Simulation summary

[rVV10] Sc2Ge2S5 in P-3m1: C13 = 21.95 GPa, C33 = 63.11 GPa, C44 = 13.86 GPa
[DFT-PBEsol] Si2As3PO14 in P1, under biaxial strain of -1% in the (001) plane: harmonic mean of the directional hole effective masses = 2.429 m₀, E_strained − E_unstrained = 2.237 meV per atom, mean in-plane stress σ_∥ (positive = tensile) = -3.083 GPa
[PBE+D3(BJ)] Te (tellurium) in Pm-3m, relaxed from Pm-3m: cell volume per atom = 31.0 A^3/atom; vs experiment: Te (P3121): volume 33.99 Å³/atom (diffraction)
[DFT-PBEsol] LiPtGa2 in Fm-3m: cell volume per atom = 14.1 A^3/atom; vs experiment: volume 13.87 Å³/atom (diffraction)
[DFT-PBE] TmFe6Ge4Si2 in Cmcm: formation energy per atom = -0.31 eV/atom
[DFT (LDA)] MgZnF4 in Cmmm, -1.6% axial strain in the [010] direction: E_strained − E_unstrained = 1.934 meV per atom, axial stress under uniaxial loading (tensile positive) = -3.165 GPa
[DFT-PBE] SiO2 (silicon(IV) oxide) in P42/mnm, using the GeO2 cell parameters: computed min. direct gap = 2.276 eV
[vdW-DF] SnGeS2 in Pmn21: bulk modulus B = 20 GPa
[PBE+D3(BJ)] Pb2Zn3P2O2 in I4/mmm: cell volume per atom = 16.4 A^3/atom
[DFT-PBEsol] PtCuAl in P3m1: formation energy per atom = -0.35 eV/atom
[DFT-PBE] Ge3Si13 in Pm, ε_biax = +1.5% in the (001) plane, all other strains zero: avg. NN distance r_NN = 2.396 Å, shortest Ge nearest-neighbour distance = 2.431 Å, d_max from Ge to its first coordination shell = 2.453 Å
[DFT-PBEsol] GeSi7 in Cm, pressurized to 0.5 GPa: frequency of the lowest Γ-point optical mode (negative values denote imaginary frequencies) = 89.06 cm-1
[DFT (LDA)] CrTiCN in Pmmm, +1.5% [010]/[001] shear strain: magnetic moment per atom = 0.00 μ_B/atom
[DFT-PBE] Sc4Fe4Ge7 in Fmmm: formation energy per atom = -0.56 eV/atom
[DFT-PBEsol] Mn3Fe3Sn2 in P4mm: cell volume per atom = 13.3 A^3/atom
[PET-OMAD-S (machine-learned potential)] ZrGe2 (zirconium digermanide) in Fddd: formation energy per atom = -0.64 eV/atom